First-principles data

Mn4Rh2As3 in Amm2
functional: r2SCAN meta-GGA
remark: metallic, and in good metals electrons carry most of the heat
bulk over shear modulus: 2.43
longitudinal sound speed: 4.69 km/s
transverse sound speed: 2.42 km/s
mean sound speed: 2.71 km/s
Debye temperature: 325 K
minimum lattice thermal conductivity: 0.86 W/(m K)

Sn3SbAs4 in Cmmm
functional: r2SCAN meta-GGA
remark: metallic, and in good metals electrons carry most of the heat
bulk over shear modulus: 1.81
longitudinal sound speed: 4.29 km/s
transverse sound speed: 2.42 km/s
mean sound speed: 2.69 km/s
Debye temperature: 278 K
minimum lattice thermal conductivity: 0.61 W/(m K)

LaCuZnAs2 in P3m1
functional: r2SCAN meta-GGA
bulk over shear modulus: 3.92
longitudinal sound speed: 4.04 km/s
transverse sound speed: 1.76 km/s
mean sound speed: 1.99 km/s
Debye temperature: 215 K
minimum lattice thermal conductivity: 0.55 W/(m K)

Pd3Zn2Al in P-3m1
functional: r2SCAN meta-GGA
remark: metallic, and in good metals electrons carry most of the heat
bulk over shear modulus: 5.07
longitudinal sound speed: 4.68 km/s
transverse sound speed: 1.85 km/s
mean sound speed: 2.10 km/s
Debye temperature: 259 K
minimum lattice thermal conductivity: 0.80 W/(m K)

PtN2Se2 in C2/m
functional: r2SCAN+rVV10
bulk over shear modulus: 1.65
longitudinal sound speed: 2.62 km/s
transverse sound speed: 1.51 km/s
mean sound speed: 1.68 km/s
Debye temperature: 179 K
minimum lattice thermal conductivity: 0.40 W/(m K)

Hf3FeAl12 in P4/mmm
functional: r2SCAN meta-GGA
remark: metallic, and in good metals electrons carry most of the heat
bulk over shear modulus: 1.48
longitudinal sound speed: 6.01 km/s
transverse sound speed: 3.58 km/s
mean sound speed: 3.96 km/s
Debye temperature: 467 K
minimum lattice thermal conductivity: 1.2 W/(m K)

Y6IrSe5 in C2/m
functional: r2SCAN meta-GGA
remark: metallic, and in good metals electrons carry most of the heat
bulk over shear modulus: 1.56
longitudinal sound speed: 4.37 km/s
transverse sound speed: 2.57 km/s
mean sound speed: 2.85 km/s
Debye temperature: 291 K
minimum lattice thermal conductivity: 0.62 W/(m K)

FeAs4 in C2221
functional: r2SCAN meta-GGA
bulk over shear modulus: 1.28
longitudinal sound speed: 5.80 km/s
transverse sound speed: 3.59 km/s
mean sound speed: 3.96 km/s
Debye temperature: 454 K
minimum lattice thermal conductivity: 1.1 W/(m K)

La3Rh2In4 in P-6
functional: r2SCAN meta-GGA
remark: metallic, and in good metals electrons carry most of the heat
bulk over shear modulus: 2.79
longitudinal sound speed: 3.76 km/s
transverse sound speed: 1.85 km/s
mean sound speed: 2.08 km/s
Debye temperature: 212 K
minimum lattice thermal conductivity: 0.49 W/(m K)

Sc4CuAl3 in P4/mmm
functional: r2SCAN meta-GGA
remark: metallic, and in good metals electrons carry most of the heat
bulk over shear modulus: 1.88
longitudinal sound speed: 6.32 km/s
transverse sound speed: 3.53 km/s
mean sound speed: 3.93 km/s
Debye temperature: 440 K
minimum lattice thermal conductivity: 1.1 W/(m K)

LiGaRh4O8 in F-43m
functional: r2SCAN meta-GGA
bulk over shear modulus: 2.77
longitudinal sound speed: 6.19 km/s
transverse sound speed: 3.06 km/s
mean sound speed: 3.43 km/s
Debye temperature: 462 K
minimum lattice thermal conductivity: 1.4 W/(m K)

SnP15 in P-1
functional: r2SCAN+rVV10
remark: metallic, and in good metals electrons carry most of the heat
bulk over shear modulus: 1.66
longitudinal sound speed: 4.16 km/s
transverse sound speed: 2.41 km/s
mean sound speed: 2.67 km/s
Debye temperature: 287 K
minimum lattice thermal conductivity: 0.65 W/(m K)

ScTiRh2 in P4/mmm
functional: r2SCAN meta-GGA
remark: metallic, and in good metals electrons carry most of the heat
bulk over shear modulus: 2.91
longitudinal sound speed: 5.55 km/s
transverse sound speed: 2.70 km/s
mean sound speed: 3.03 km/s
Debye temperature: 360 K
minimum lattice thermal conductivity: 0.97 W/(m K)

Sc6CrO12 in R-3
functional: r2SCAN meta-GGA
bulk over shear modulus: 3.61
longitudinal sound speed: 7.74 km/s
transverse sound speed: 3.48 km/s
mean sound speed: 3.92 km/s
Debye temperature: 526 K
minimum lattice thermal conductivity: 1.7 W/(m K)

Ni2TiSn in Fm-3m
functional: r2SCAN meta-GGA
remark: metallic, and in good metals electrons carry most of the heat
bulk over shear modulus: 3.74
longitudinal sound speed: 5.27 km/s
transverse sound speed: 2.34 km/s
mean sound speed: 2.64 km/s
Debye temperature: 326 K
minimum lattice thermal conductivity: 0.96 W/(m K)
experiment: Debye temperature 290 K (Heusler)

CaNi4Ge in Cmmm
functional: r2SCAN meta-GGA
remark: metallic, and in good metals electrons carry most of the heat
bulk over shear modulus: 2.10
longitudinal sound speed: 5.73 km/s
transverse sound speed: 3.09 km/s
mean sound speed: 3.45 km/s
Debye temperature: 428 K
minimum lattice thermal conductivity: 1.2 W/(m K)

SrSn5Te6 in C2/m
functional: r2SCAN+rVV10
bulk over shear modulus: 1.70
longitudinal sound speed: 3.60 km/s
transverse sound speed: 2.07 km/s
mean sound speed: 2.30 km/s
Debye temperature: 214 K
minimum lattice thermal conductivity: 0.42 W/(m K)

cubic CsFeO2
functional: r2SCAN+U
bulk over shear modulus: 3.72
longitudinal sound speed: 4.87 km/s
transverse sound speed: 2.17 km/s
mean sound speed: 2.44 km/s
Debye temperature: 270 K
minimum lattice thermal conductivity: 0.71 W/(m K)

4H-niobium diselenide
functional: r2SCAN+rVV10
remark: metallic, and in good metals electrons carry most of the heat
bulk over shear modulus: 1.70
longitudinal sound speed: 3.60 km/s
transverse sound speed: 2.07 km/s
mean sound speed: 2.30 km/s
Debye temperature: 243 K
minimum lattice thermal conductivity: 0.54 W/(m K)
experiment: NbSe2 (layered hexagonal, P63/mmc): Debye temperature 224 K (single crystal, calorimetric, specific heat)

La3Rh2Pt2Ge4 in Immm
functional: r2SCAN meta-GGA
remark: metallic, and in good metals electrons carry most of the heat
bulk over shear modulus: 2.58
longitudinal sound speed: 4.38 km/s
transverse sound speed: 2.22 km/s
mean sound speed: 2.49 km/s
Debye temperature: 269 K
minimum lattice thermal conductivity: 0.65 W/(m K)

LiSrRhF6 in P312
functional: r2SCAN meta-GGA
bulk over shear modulus: 2.65
longitudinal sound speed: 4.75 km/s
transverse sound speed: 2.38 km/s
mean sound speed: 2.67 km/s
Debye temperature: 331 K
minimum lattice thermal conductivity: 0.92 W/(m K)

BaNi(PO4)2 in C2/m
functional: r2SCAN+U
bulk over shear modulus: 1.54
longitudinal sound speed: 5.93 km/s
transverse sound speed: 3.50 km/s
mean sound speed: 3.87 km/s
Debye temperature: 495 K
minimum lattice thermal conductivity: 1.3 W/(m K)

zinc-blende cobalt monoxide
functional: r2SCAN+U
bulk over shear modulus: 3.88
longitudinal sound speed: 6.06 km/s
transverse sound speed: 2.66 km/s
mean sound speed: 3.00 km/s
Debye temperature: 391 K
minimum lattice thermal conductivity: 1.2 W/(m K)
experiment: CoO (Fm-3m): longitudinal speed of sound 6.56 km/s (293 K); CoO (NaCl type, Fm-3m): Debye temperature 514 K (from elastic constants); CoO (rock salt, Fm-3m): transverse speed of sound 3.343 km/s (single crystal, 300 K, Hill average from single-crystal constants, resonance)

SrGeO3 in C2/c
functional: r2SCAN meta-GGA
bulk over shear modulus: 2.32
longitudinal sound speed: 5.38 km/s
transverse sound speed: 2.81 km/s
mean sound speed: 3.15 km/s
Debye temperature: 379 K
minimum lattice thermal conductivity: 1.0 W/(m K)